Y-Rh-Au compound YRhAu₂ (space group I4/mmm, No. 139); r2SCAN; average volume per atom 18.2 Å3/atom
LaAuO₂ (lanthanum gold oxide) (space group R-3m, No. 166), biaxial ε∥ = +1%, (0001) plane; HSE06; average volume per atom 19.6 Å3/atom
Fe₃O₄ (iron oxide) (space group Fd-3m, No. 227), under 5 GPa pressure; PBEsol; average volume per atom 9.1 Å3/atom; vs lab value: Fe3O4 (Fd-3m) at ambient pressure: volume 10.56 Å³/atom (diffraction)
In4GaAs2Sb3 (space group R3m); PBEsol; average volume per atom 30.8 Å3/atom
CaWO₄ (calcium tungsten oxide) (space group I4₁/a, No. 88), ε_[001] = -1%, uniaxial; r2SCAN; average volume per atom 12.9 Å3/atom; vs lab value: unstrained CaWO4 (I41/a): volume 13.04 Å³/atom (298 K, diffraction)
Ca2CoNiIn4 (space group Amm2); r2SCAN (remark: doubtful: a missing or small moment may come from starting with too little spin, or none); average volume per atom 21.3 Å3/atom
BaSrSeSO8 (space group P3m1), -1% biaxial strain in the (10-10) plane; PBEsol; average volume per atom 17.5 Å3/atom
Te (space group R-3, No. 148), under 1.5 GPa pressure; LDA; average volume per atom 30.6 Å3/atom; vs lab value: Te (P3121) at ambient pressure: volume 33.99 Å³/atom (diffraction)
Be₂Cd₂SeTe₃ (space group P3m1, No. 156); PET-OMat-S (machine-learned potential); average volume per atom 27.7 Å3/atom
Ba-Cd-In compound BaCdIn₃ (space group I-4m2, No. 119); HSE06; average volume per atom 29.6 Å3/atom
Hg3Zn3S4Se2 (space group P3m1); PBEsol (remark: doubtful: two programs disagree under PBEsol); average volume per atom 23.3 Å3/atom
SnCu₂GeO₆ (space group Pmm2, No. 25); rVV10 (remark: not the ground state); average volume per atom 12.6 Å3/atom